Computed values

beta-TaNO (P21/c), -2.4% uniaxial strain along [001] by DFT (PBE) => cell volume per atom 10.7 A^3/atom; vs experiment: unstrained TaNO (P21/c): volume = 10.66 Å³/atom (diffraction)